The (001) face of magnesium molybdenum nitride (Mg3MoN3) (Cmcm, #63) (11.1 Å film) was studied in HSE, where its electronic density of states near the Fermi level (within about 0.2 eV) equals 0.163 states/eV per atom. Within DFT-LDA, the (100) surface of Si2CGe (C2) (6.9 Å film) is found to have an ionisation energy of 5.01 eV. Experiment gives Mg0.25Zn0.75O (alloy, wurtzite, P63mc) a band gap of 3.8 eV (film, 300 K, optical absorption). A S-on-O substitution (S_O) (site 3 of 4) in magnesium zinc oxide (MgZn3O4) (Pmc2_1, #26) (1 in 16) was studied in PBEsol+U, where its computed width of the largest electronic gap close to EF equals 1.297 eV and its computed energy gap between occupied and unoccupied states equals 1.297 eV. Within r²SCAN, neutral Ta on the Mo site (Ta_Mo) (site 1 of 7) in intermetallic Ta2Mo13 (P-1, #2) (30-atom cell) is found to have an average outward movement of the atoms coordinating the defect site of 0.022 Å and a maximum atomic displacement in the host lattice of 0.024 Å. Hf substituting for Ti (site 4 of 4) in Ti8CN4 (P-4m2) (1 in 16) was studied in r2SCAN+SOC, where its energy of substitution equals 0.22 eV. Within GGA-PBEsol, a Sb-on-Nb substitution (Sb_Nb) in intermetallic Nb3Ir (Pm-3n, #223) (1 in 24) is found to have an electronic density of states near the Fermi level (within about 0.4 eV) of 0.751 states/eV per atom. Within PET-OMat-S (machine-learned potential), the (11-20) face of intermetallic RuCo5Ni (R3m, #160) (6.3 Å film) is found to have a γ_surf of 2.41 J/m^2. The (110) face of intermetallic Hf2Pt2GaBi (I-42d, #122) (4.5 Å film) was studied in MS1, where its electron work function equals 4.06 eV. Within r²SCAN, cesium platinum mercury bromide (Cs2PtHgBr6) (I4/mmm, #139) is found to have a mean atomic volume of 35.3 Å3/atom. Within r²SCAN, a neutral Ge monovacancy (V_Ge) in magnesium ruthenium iridium germanide (MgRuIrGe) (F-43m, #216) (32-atom cell) is found to have an electronic density of states near the Fermi level (within about 0.4 eV) of 0.659 states/eV per atom. The (11-20) face of Nb3TiC2Ge2 (P3m1, #156) (7.9 Å film) was studied in HSE12s (remark: doubtful: it includes the strain energy of another functional's geometry), where its γ_surf equals 2.46 J/m^2. Within r²SCAN, a Cd-on-Cu substitution (Cd_Cu) (site 2 of 3) in copper(III) oxide (Cmmm, #65) (1 in 12) is found to have a unit-cell edge length a of 7.711 Å, a cell length b of 9.583 Å, a lattice constant c of 2.817 Å, a doped-site bond distance d_avg, averaged over the 4 nearest neighbours of 2.060 Å and a volumetric strain based on volume per atom of 5.351 %. A Se-on-Cl substitution (Se_Cl) in cesium yttrium tin chloride (CsYSnCl6) (P312, #149) (16.7% Se) was studied in r²SCAN, where its computed width of the largest electronic gap close to EF equals 2.713 eV and its computed energy gap between occupied and unoccupied states equals 0.350 eV. intermetallic TiIrRh2 (P4/mmm, #123) was studied in DFT-LDA, where its computed Eg equals 0.00 eV. Within r2SCAN+D3(BJ), Ti2Mo2S7Te (P3m1, #156) is found to have an electronic density of states near the Fermi level (within about 0.4 eV) of 0.302 states/eV per atom, a spin polarization near the Fermi level of 24.68 % and a maximum site-projected spin moment of 0.520 μ_B. Within MACE-MPA-0 (machine-learned potential), TiMo2Ga2 (P4/mbm) is found to have an E_form of -0.17 eV per atom. AgAuCu4I4Br4 (Imm2, #44) was studied in PET-OMat-S (machine-learned potential), where its bulk modulus B0 equals 21 GPa. Within r²SCAN, the (100) face of intermetallic WRhNi6 (I4/mmm, #139) (3.6 Å film) (remark: doubtful: it includes the strain energy of another functional's geometry) is found to have a γ_surf of 2.52 J/m^2. yttrium manganese iron germanide (YMnFeGe2) (I-4m2, #119) was studied in GGA-PBEsol, where its computed Eg equals 0.00 eV. Within r2SCAN+D3(BJ), a neutral P monovacancy (V_P) in AsP (P3m1, #156) (36-atom cell) is found to have an electronic density of states near the Fermi level (within about 0.4 eV) of 0.189 states/eV per atom. Within PET-MAD-S 1.6 (machine-learned potential), Sn4PSe3 (I4/mmm, #139) is found to have a mean atomic volume of 25.8 Å3/atom. Within GGA-PBEsol, neutral Ag on the Pd site (Ag_Pd) in intermetallic Ca2Pd3Ag (R-3m, #166) (24-atom cell, from the pure elements) is found to have a defect formation enthalpy ΔHf of 0.52 eV. Within r²SCAN, a (110) slab of intermetallic Fe4Ir (about 9 Å thick ({310} on the underlying cubic axes), with Mn for the outermost Fe) is found to have an electronic density of states near the Fermi level (within about 0.2 eV) of 0.653 states/eV per atom, a spin polarization near the Fermi level of -22.06 % and a maximum site-projected spin moment of 4.101 μ_B. Within DFT-LDA, a (0001) slab of intermetallic Ta2Nb5 (about 13 Å thick ({111} on the underlying cubic axes), with Mo for the outermost Ta) is found to have an electronic density of states near the Fermi level (within about 0.2 eV) of 1.153 states/eV per atom.